First-principles data

Q: What does SevenNet-l3i5 (machine-learned potential) give for Pb₃SnTi₂O₉ [Pmm2]?
A: The G_Hill is 30.26 GPa, the Young's modulus (Voigt–Reuss–Hill average) is 77.99 GPa, the νH is 0.289, the longitudinal sound speed in the polycrystalline material is 3.712 km s⁻¹, the polycrystalline transverse sound velocity is 2.023 km s⁻¹ and the Debye temperature ΘD from the average sound velocity is 274.4 K.

Task: estimate the MACE-MPA-0 (machine-learned potential) result for cubic PbTiO3 [Pm-3m].
Answer: G_Hill 89.13 GPa, Young's modulus (Voigt–Reuss–Hill average) 228.8 GPa, elastic stiffness c11 285.6 GPa, elastic stiffness c12 121.3 GPa and elastic stiffness c44 94.10 GPa
In the lab, it shows a C11 of 234 GPa (cubic paraelectric, 783 K) and a C44 of 62 GPa (cubic paraelectric, 783 K). In the lab, PbTiO3 (P4mm) shows a Young's modulus of 81 GPa (298 K).

Q: What does PBE+D2 give for wurtzite BeTe?
A: The G_Hill is 46.03 GPa, the Young's modulus (Voigt–Reuss–Hill average) is 112.4 GPa, the elastic stiffness c11 is 133.2 GPa, the elastic stiffness c12 is 40.18 GPa and the elastic stiffness c13 is 25.42 GPa.

Q: What does PET-OMat-S (machine-learned potential) give for ordered RbGeCl₁.₅I₁.₅ [Pmmm]?
A: The G_Hill is 10.53 GPa, the Young's modulus (Voigt–Reuss–Hill average) is 27.12 GPa, the νH is 0.288, the longitudinal sound speed in the polycrystalline material is 3.101 km s⁻¹, the polycrystalline transverse sound velocity is 1.693 km s⁻¹ and the Debye temperature ΘD from the average sound velocity is 169.8 K.

Q: What does PET-OMat-S (machine-learned potential) give for PbFCl-type BaFCl?
A: The G_Hill is 18.04 GPa, the Young's modulus (Voigt–Reuss–Hill average) is 47.12 GPa, the elastic stiffness c11 is 67.93 GPa, the elastic stiffness c12 is 22.66 GPa, the elastic stiffness c13 is 31.13 GPa and the elastic stiffness c33 is 58.01 GPa.
In the lab, BaFCl (P4/nmm) shows a C11 of 71.9 GPa (sound velocities), a C12 of 28.2 GPa (sound velocities), a C13 of 31.9 GPa (sound velocities) and a C33 of 65.6 GPa (sound velocities).

Task: estimate the PET-MAD-S 1.6+D3(BJ) (machine-learned potential) result for Zn₂PBr [R3m].
Answer: G_Hill 20.97 GPa, Young's modulus (Voigt–Reuss–Hill average) 53.66 GPa, elastic stiffness c11 106.4 GPa, elastic stiffness c12 40.98 GPa, elastic stiffness c13 11.44 GPa and elastic stiffness c33 54.99 GPa

Q: What does MACE-MPA-0 (machine-learned potential) give for CoNiSi2P2 [R3m]?
A: The G_Hill is 22.37 GPa, the Young's modulus (Voigt–Reuss–Hill average) is 64.15 GPa, the elastic stiffness c11 is 192.7 GPa, the elastic stiffness c12 is 144.0 GPa, the elastic stiffness c13 is 146.4 GPa and the elastic stiffness c33 is 187.8 GPa.

Q: What does PET-MAD-S 1.6 (machine-learned potential) give for Cd3Hg3Se2Te4 [P3m1]?
A: The G_Hill is 13.07 GPa, the Young's modulus (Voigt–Reuss–Hill average) is 35.42 GPa, the elastic stiffness c11 is 62.52 GPa, the elastic stiffness c12 is 31.33 GPa, the elastic stiffness c13 is 27.28 GPa and the elastic stiffness c33 is 68.51 GPa.

Task: estimate the MACE-MPA-0 (machine-learned potential) result for LuAl₃O₆ [R3].
Answer: G_Hill 101.2 GPa, Young's modulus (Voigt–Reuss–Hill average) 258.2 GPa, elastic stiffness c11 368.8 GPa, elastic stiffness c12 161.2 GPa, elastic stiffness c13 97.52 GPa and elastic stiffness c33 303.0 GPa

Task: estimate the PET-OMat-S (machine-learned potential) result for ordered Sc₀.₇₅Ga₀.₂₅N [R-3m].
Answer: G_Hill 99.76 GPa, Young's modulus (Voigt–Reuss–Hill average) 256.2 GPa, elastic stiffness c11 384.4 GPa, elastic stiffness c12 124.8 GPa, elastic stiffness c13 91.27 GPa and elastic stiffness c33 394.7 GPa

Task: estimate the PET-OMat-S (machine-learned potential) result for ordered PtSi₀.₂₅Ge₀.₇₅ [Pm].
Answer: G_Hill 44.11 GPa, Young's modulus (Voigt–Reuss–Hill average) 120.4 GPa, νH 0.365, longitudinal sound speed in the polycrystalline material 4.005 km s⁻¹, polycrystalline transverse sound velocity 1.846 km s⁻¹ and Debye temperature ΘD from the average sound velocity 243.4 K

Q: What does optB88-vdW give for HgSiNP [P3m1]?
A: The G_Hill is 40.21 GPa, the Young's modulus (Voigt–Reuss–Hill average) is 104.5 GPa, the elastic stiffness c11 is 137.7 GPa, the elastic stiffness c12 is 50.84 GPa, the elastic stiffness c13 is 49.59 GPa and the elastic stiffness c33 is 219.5 GPa.

Task: estimate the MACE-MPA-0 (machine-learned potential) result for HfTiWC [P-6m2].
Answer: G_Hill 57.90 GPa, Young's modulus (Voigt–Reuss–Hill average) 156.9 GPa, elastic stiffness c11 272.2 GPa, elastic stiffness c12 183.8 GPa, elastic stiffness c13 108.0 GPa and elastic stiffness c33 287.7 GPa

Q: What does MACE-MPA-0 (machine-learned potential) give for Hf₂TiMoSi₂ [P2₁/m]?
A: The G_Hill is 87.39 GPa and the Young's modulus (Voigt–Reuss–Hill average) is 225.2 GPa.

Task: estimate the DFT (PBE) result for Sn₄C₃Ge [P-43m].
Answer: G_Hill 54.33 GPa, Young's modulus (Voigt–Reuss–Hill average) 135.7 GPa, elastic stiffness c11 142.6 GPa, elastic stiffness c12 63.73 GPa, elastic stiffness c44 67.36 GPa and νH 0.249

Task: estimate the PET-OMat-S (machine-learned potential) result for Sn₁₁Si [Cm].
Answer: G_Hill 20.33 GPa and Young's modulus (Voigt–Reuss–Hill average) 51.35 GPa